DFT results

When trirutile MgSb<sub>2</sub>O<sub>6</sub> is calculated with HSE06 hybrid DFT, the calculated direct band gap is 3.144 eV. Measurements on MgSb2O6 (P42/mnm) find an optical gap of 4.3 eV (powder, optical).

We ran DFT (PBE) on tetragonal TaNbO<sub>5</sub> [#107] and found that its lattice parameter a is 5.280 Å, its lattice parameter c is 9.638 Å, its density is 4.374 g/cm^3 and its mean distance to the closest neighbouring atom is 1.916 Å.

We ran DFT (PBEsol) on monoclinic I<sub>2</sub>O<sub>5</sub> [#14] ((010) biaxial strain, ε<sub>∥</sub> = +3%, ε<sub>⊥</sub> = 0) and found that its electron effective mass m* is 0.80 m_e.

When orthorhombic Fe<sub>2</sub>CoPd [#65] (biaxially strained by +2% in the (010) plane) is calculated with DFT-LDA, the N(E) within ~0.2 eV of E<sub>F</sub> is 0.830 states/eV per atom, the spin polarization around the Fermi energy is -50.23 % and the maximum local spin moment is 2.703 μB.

We ran r2SCAN meta-GGA on orthorhombic ScB<sub>3</sub>P<sub>4</sub> [#38] (remark: doubtful: it includes the strain energy of another functional's geometry) and found that its formation energy is 0.19 eV/atom.

We ran PET-OMat-S+D3(BJ) (machine-learned potential) on Ga4Sb3Bi [Cc] and found that its K<sub>0</sub> is 47 GPa.

When orthorhombic TiTaW<sub>2</sub> [#47] is calculated with PET-OMAD-S (machine-learned potential), the V/N is 16.1 Å³/atom.

When TiAl3-type TaGa<sub>3</sub> (at 3 gigapascals) is calculated with DFT (PBE), the V/N is 15.8 Å³/atom. Measurements on TaGa3 (I4/mmm) at ambient pressure find a volume of 16.05 Å³/atom (diffraction).

When trigonal Ga<sub>2</sub>CS [#156] (biaxially strained by +1.2% in the (10-10) plane) is calculated with PET-MAD-S 1.6 (machine-learned potential), the V/N is 16.3 Å³/atom.

We ran Stillinger-Weber (force field) on Zn4S2SeTe [P3m1] (P3m1 order with 30% unlike pairs) and found that its V/N is 23.0 Å³/atom.

When tetragonal CdZnSe<sub>2</sub> [#115] (biaxially strained by +1% in the (001) plane) is calculated with r2SCAN meta-GGA, the hole effective mass m<sub>h</sub>* harmonically averaged over directions is 0.259 m_e, the strain energy E<sub>s</sub> is 0.575 meV/atom and the mean in-plane stress σ<sub>∥</sub> (positive = tensile) is 0.538 GPa.

When tetragonal CdHgS<sub>2</sub> [#115] (+2% uniaxial deformation along [110]) is calculated with MACE-MPA-0 (machine-learned potential), the V/N is 26.8 Å³/atom.

We ran DFT (PBEsol) on rhombohedral LaRu<sub>2</sub>BiO<sub>6</sub> [#155] and found that its total magnetic moment per atom is 0.20 μB per atom.

We ran rev-vdW-DF2 on hexagonal MoTiTe<sub>4</sub> [#187] and found that its density is 6.937 g/cm^3, its mean distance to the closest neighbouring atom is 2.756 Å, its lattice parameter a is 3.623 Å, its lattice parameter c is 13.77 Å and its average Ti-site bond length (6 nearest neighbors) is 2.766 Å.

We ran DFT (PBE) on hexagonal LaMn<sub>2</sub>C [#180] and found that its lattice parameter a is 5.188 Å and its lattice parameter c is 7.796 Å.

When hexagonal LaAgAu [#187] is calculated with PET-OMat-S (machine-learned potential), the V/N is 24.7 Å³/atom.

We ran PET-OMat-S+D3(BJ) (machine-learned potential) on CrNbO4 [Cmcm] (remark: not the ground state) and found that its V/N is 12.9 Å³/atom.

When triclinic BaFe<sub>2</sub>P<sub>2</sub>O<sub>8</sub> [#2] is calculated with SevenNet-l3i5 (machine-learned potential) (remark: doubtful), the V/N is 13.0 Å³/atom.

When tetragonal LiLaZn<sub>4</sub>Ge<sub>4</sub> [#99] (+3% axial strain along [110] at fixed cross-section) is calculated with DFT (PBEsol), the N(E) within ~0.2 eV of E<sub>F</sub> is 0.204 states/eV per atom, the strain energy E<sub>s</sub> is 4.256 meV/atom and the uniaxial normal stress (compression negative) is 2.883 GPa.

We ran DFT (PBE) on orthorhombic Li<sub>3</sub>PSeS<sub>3</sub> [#39] and found that its V/N is 20.7 Å³/atom.

When fcc Ti is calculated with rSCAN, the N(E) within ~0.2 eV of E<sub>F</sub> is 1.572 states/eV per atom and the mean Fermi velocity ⟨v<sub>F</sub>⟩ is 3.514 10⁵ m/s.

When tetragonal AlGaN<sub>2</sub> [#123] (in the ScGaN<sub>2</sub> lattice) is calculated with PET-OMat-S (machine-learned potential), the VRH shear modulus G is 73.10 GPa, the Hill Young's modulus E<sub>H</sub> is 174.3 GPa, the elastic stiffness c11 is 298.9 GPa, the elastic stiffness c12 is -95.82 GPa, the elastic stiffness c13 is 86.08 GPa and the elastic stiffness c33 is 101.8 GPa.

When an isolated sheet of ReSTe is calculated with revPBE+SOC, the N(E) within ~0.2 eV of E<sub>F</sub> is 0.831 states/eV per atom.

We ran DFT (PBE) on orthorhombic PtRu<sub>5</sub> [#47] (in the PtNi<sub>5</sub> lattice) and found that its mean distance to the closest neighbouring atom is 2.529 Å and its average Ru-site bond length (12 nearest neighbors) is 2.553 Å.

We ran r2SCAN meta-GGA on triclinic MgGe<sub>2</sub>O<sub>5</sub> [#2] and found that its electron effective mass m* is 0.33 m_e.

When orthorhombic MgHgF<sub>4</sub> [#65] is calculated with r2SCAN meta-GGA, the calculated direct band gap is 2.876 eV.

When monoclinic H<sub>2</sub>CdGeO<sub>4</sub> [#6] is calculated with HSE06@PBE, the calculated E<sub>gap</sub> is 3.05 eV.

We ran optB88-vdW on tetragonal Pb<sub>2</sub>ZrRuO<sub>6</sub> [#87] (remark: doubtful: it includes the strain energy of another functional's geometry) and found that its formation energy is -2.02 eV/atom.

When SrPd2As2 [I4/mmm] (+1% biaxial strain in the (001) plane) is calculated with DFT (PBE) (remark: doubtful: the k-mesh, or the interpolation on it, may be too coarse), the N(E) within ~0.2 eV of E<sub>F</sub> is 0.396 states/eV per atom.

We ran r2SCAN meta-GGA on beta-Si<sub>3</sub>N<sub>4</sub> and found that its V/N is 10.4 Å³/atom. When it is measured, the volume is 10.40 Å³/atom (295 K, diffraction).

When diamond cubic Si [Fd-3m] is calculated with DFT (PBE), the VRH shear modulus G is 62.58 GPa, the Hill Young's modulus E<sub>H</sub> is 151.9 GPa, the elastic stiffness c11 is 152.8 GPa, the elastic stiffness c12 is 56.37 GPa and the elastic stiffness c44 is 74.51 GPa. In experiments on it, the shear modulus is 67 GPa (diamond, 298 K, in the (111) plane), the Young's modulus is 169 GPa (diamond, 298 K, in the (111) plane), the C11 is 165.8 GPa (cubic, 298 K), the C12 is 63.94 GPa (single crystal, 300 K) and the C44 is 79.56 GPa (cubic, single crystal).

When trigonal TiSSe [#156] is calculated with PBE+D3(BJ), the K<sub>0</sub> is 42 GPa.